{"compound": "ScInAlGaN4", "space_group": "Pm, No. 6", "method": "PET-MAD-S 1.6+D3(BJ) (machine-learned potential)", "volume per atom [Å^3/atom]": 13}
{"compound": "NaLaZnCd3P4", "space_group": "Pm, No. 6", "method": "PET-MAD-S 1.6 (machine-learned potential)", "volume per atom [Å^3/atom]": 22}
{"compound": "MgZnGaAl3O8", "space_group": "R3m", "method": "GGA-PBEsol", "volume per atom [Å^3/atom]": 10}
{"compound": "NaSrP", "space_group": "P-62m", "method": "r2SCAN+SOC", "volume per atom [Å^3/atom]": 25}
{"compound": "Ge7C", "space_group": "P-43m, No. 215", "method": "GGA-PBEsol", "volume per atom [Å^3/atom]": 20}
{"compound": "Ba2MoWO8", "space_group": "I-4, No. 82", "method": "r²SCAN", "volume per atom [Å^3/atom]": 17}
{"compound": "Ga2O3", "space_group": "Pbcn", "method": "SevenNet-0 (machine-learned potential)", "volume per atom [Å^3/atom]": 10, "expt.": "Ga2O3 (C2/m): volume 10.44 Å³/atom (273 K, diffraction)"}
{"compound": "tetragonal SrTiO3", "space_group": "I4/mcm", "method": "GGA-PBEsol", "volume per atom [Å^3/atom]": 12, "expt.": "volume 11.84 Å³/atom (diffraction)"}
{"compound": "Sb4SeS3Te2", "space_group": "Pm, No. 6", "method": "r2SCAN+D4", "volume per atom [Å^3/atom]": 28}
{"compound": "TaNb5W6", "space_group": "Cm", "method": "LDA", "volume per atom [Å^3/atom]": 16}
{"compound": "Al5PAs4", "space_group": "I-4m2, No. 119", "method": "PET-MAD-S 1.6 (machine-learned potential)", "volume per atom [Å^3/atom]": 22}
{"compound": "AlTaO4", "space_group": "C2/m, No. 12", "method": "MACE-MPA-0 (machine-learned potential)", "volume per atom [Å^3/atom]": 12, "expt.": "volume 11.73 Å³/atom (diffraction)"}
{"compound": "NiCuO4", "space_group": "Imma, No. 74", "method": "GGA-PBEsol", "volume per atom [Å^3/atom]": 11}
{"compound": "Li2CdCl4", "space_group": "Fd-3m, No. 227", "method": "GGA-PBEsol", "volume per atom [Å^3/atom]": 21}
{"compound": "zinc blende SiC", "method": "PET-OMat-S (machine-learned potential)", "volume per atom [Å^3/atom]": 10, "expt.": "volume 10.35 Å³/atom (diffraction)"}
{"compound": "Hf3SnS5Se2Te", "space_group": "Cm", "method": "GGA-PBE", "volume per atom [Å^3/atom]": 26}
{"compound": "K5NaSb2", "space_group": "P3m1", "method": "PET-OMAD-S (machine-learned potential)", "volume per atom [Å^3/atom]": 40}
{"compound": "L12 LaPb3", "method": "GGA-PBE", "volume per atom [Å^3/atom]": 31, "expt.": "volume 29.52 Å³/atom (diffraction)"}
{"compound": "SnGe2SiO8", "space_group": "Pmmm, No. 47", "method": "GGA-PBE", "volume per atom [Å^3/atom]": 10}
{"compound": "W2MoO9", "space_group": "Cmmm, No. 65", "method": "PET-OMAD-S (machine-learned potential)", "volume per atom [Å^3/atom]": 15}
{"compound": "Pd2SnGe", "space_group": "Pmn2_1, No. 31", "method": "GGA-PBE", "volume per atom [Å^3/atom]": 18}
{"compound": "CsGaSe3", "space_group": "P2_1/c, No. 14", "method": "GGA-PBEsol", "volume per atom [Å^3/atom]": 32, "expt.": "volume 32.34 Å³/atom (diffraction)"}
{"compound": "Ag3Cd", "space_group": "P6_3/mmc, No. 194", "method": "GGA-PBEsol", "volume per atom [Å^3/atom]": 17}
{"compound": "Janus SnSSe", "space_group": "P3m1, No. 156", "method": "PBE+D3(BJ)", "volume per atom [Å^3/atom]": 24}
{"compound": "monoclinic Ga2S3", "method": "PET-OMat-S (machine-learned potential)", "volume per atom [Å^3/atom]": 23, "expt.": "volume 21.34 Å³/atom (294 K, diffraction)"}
{"compound": "Y2CSe", "space_group": "R-3m, No. 166", "method": "GGA-PBEsol", "volume per atom [Å^3/atom]": 19}
{"compound": "AuAsO4", "space_group": "C2/c, No. 15", "method": "MACE-MPA-0+D3(BJ) (machine-learned potential)", "volume per atom [Å^3/atom]": 16}
{"compound": "ZrTiO4", "space_group": "I4_1md, No. 109", "method": "GGA-PBEsol", "volume per atom [Å^3/atom]": 12}
{"compound": "chalcopyrite CuInSe2", "space_group": "I-42d, No. 122", "method": "LDA", "volume per atom [Å^3/atom]": 24, "expt.": "volume 24.30 Å³/atom (293 K, diffraction)"}
{"compound": "GaLu2InO6", "space_group": "R3", "method": "MACE-MPA-0+D3(BJ) (machine-learned potential)", "volume per atom [Å^3/atom]": 12}
{"compound": "LiSc", "space_group": "C2/m, No. 12", "method": "GGA-PBEsol", "volume per atom [Å^3/atom]": 21}
{"compound": "BaSrZrTiO6", "space_group": "I-4, No. 82", "method": "GGA-PBEsol", "volume per atom [Å^3/atom]": 13}